[PBE] ZrTi2NbSi8 (space group No. 6), +1% [100] uniaxial strain: mean atomic volume = 15 Å³/atom
[PBEsol] InAl3NAs3 (space group No. 8), +1% (001) biaxial strain: mean atomic volume = 20 Å³/atom
[r²SCAN] VTaSi2 (space group Pmmm): mean atomic volume = 14 Å³/atom
[PBE] GeCSi6 (space group No. 146), -2% (0001) biaxial strain: mean atomic volume = 16 Å³/atom
[PBEsol] Ta6AuCu (space group No. 200): mean atomic volume = 17 Å³/atom
[PBE] cubic perovskite strontium stannate: mean atomic volume = 14 Å³/atom; vs experimental value: SrSnO3 (Pnma): volume = 13.07 Å³/atom (diffraction)
[PBE] TmCoB4 (space group No. 55): mean atomic volume = 9 Å³/atom
[PBE] Ag9InBi2 (space group No. 187): mean atomic volume = 21 Å³/atom
[PBEsol] ScGaAlN3 (space group No. 44): mean atomic volume = 10 Å³/atom
[r²SCAN] omega-niobium (space group No. 191): mean atomic volume = 18 Å³/atom; vs experimental value: Nb (Im-3m): volume = 18.56 Å³/atom (diffraction)
[MACE-MPA-0 (machine-learned potential)] CdSO4 (space group I-4): mean atomic volume = 19 Å³/atom; vs experimental value: CdSO4 (Pmn21): volume = 12.12 Å³/atom (diffraction)
[GFN1-xTB (tight binding)] ordered PbSe0.6Te0.4 (space group No. 12): mean atomic volume = 27 Å³/atom
[RPBE] BaCaCu2Si2 (space group Pmm2): mean atomic volume = 24 Å³/atom
[PBEsol] tantalum pentoxide (space group No. 139), pressure: 10 GPa: mean atomic volume = 18 Å³/atom; vs experimental value: Ta2O5 (Pmmm) at ambient pressure: volume = 12.73 Å³/atom (diffraction)
[SevenNet-l3i5 (machine-learned potential)] Ag3Al (space group No. 139): mean atomic volume = 17 Å³/atom
[MACE-MPA-0 (machine-learned potential)] V2CrAu (space group No. 123) (remark: doubtful: it relaxed to a cell whose proportions differ from the given one's by over 8%): mean atomic volume = 14 Å³/atom
[MEAM (force field)] TiCo (space group No. 166) (remark: doubtful: it relaxed to a cell whose proportions differ from the given one's by over 8%): mean atomic volume = 13 Å³/atom
[PBE] Sr2ZrSnO6 (space group No. 127): mean atomic volume = 14 Å³/atom
[rev-vdW-DF2] Sn2SbS2I3 (space group No. 63), +3% (010) biaxial strain: mean atomic volume = 31 Å³/atom
[PBE] SrCaTi2O6 (space group No. 123): mean atomic volume = 12 Å³/atom
[SevenNet-l3i5 (machine-learned potential)] Ba2LaAg3O6 (space group No. 123): mean atomic volume = 18 Å³/atom
[rSCAN] layered lithium cobalt oxide: mean atomic volume = 8 Å³/atom; vs experimental value: volume = 8.04 Å³/atom (298 K, diffraction)
[r²SCAN] Ba2SnPbO6 (space group No. 123), pressure: 12 GPa: mean atomic volume = 14 Å³/atom
[PBEsol] NaAgClI (space group R3m), at 2 GPa: mean atomic volume = 24 Å³/atom